Calculations on tetragonal Mg5La intermetallic in P4/mmm, #123 with r2SCAN meta-GGA yield a volume of 25 Å³/atom.
With r2SCAN meta-GGA, we obtain for tetragonal Co4AgRu5 intermetallic in P4/mmm, #123 (remark: doubtful) a volume of 13 Å³/atom.
Calculations on Hf2Pb in I4/mcm with DFT (PBEsol) yield a volume of 22 Å³/atom.
With HSE06 hybrid DFT, we obtain for trigonal Be3Mg3SeTe5 in P3m1, #156 a volume of 27 Å³/atom.
When unstrained CaTiO3 (I4/mcm) is measured, the volume is 11.76 Å³/atom (298 K, diffraction). Calculations on tetragonal CaTiO3 perovskite (uniaxial strain ε = +1.5% along [110]) with HSE06 hybrid DFT yield a volume of 11 Å³/atom.
As measured, Au2Pb (Fd-3m) has a volume of 20.75 Å³/atom (diffraction). Calculations on Au2Pb in Fd-3m with DFT (PBEsol) yield a volume of 21 Å³/atom.
Calculations on SbAsSe4 in P-1 with r2SCAN+D3(BJ) yield a volume of 28 Å³/atom.
Calculations on triclinic ZrS2I2 in P-1, #2 (+1.5% equibiaxial strain in (001)) with HSE06+D3 yield a volume of 32 Å³/atom.
Calculations on monoclinic In5GaAs2Sb4 in Pm, #6 (uniaxial strain ε = +0.5% along [010]) with r2SCAN meta-GGA yield a volume of 26 Å³/atom.
Calculations on rhombohedral Si5CSn4 in R3m, #160 with GFN1-xTB (tight binding) yield a volume of 23 Å³/atom.
With r2SCAN meta-GGA, we obtain for rhombohedral Hg2STe in R3m, #160 a volume of 31 Å³/atom.
With PET-MAD-S 1.6+D3(BJ) (machine-learned potential), we obtain for TeAsI in C2/m a volume of 32 Å³/atom.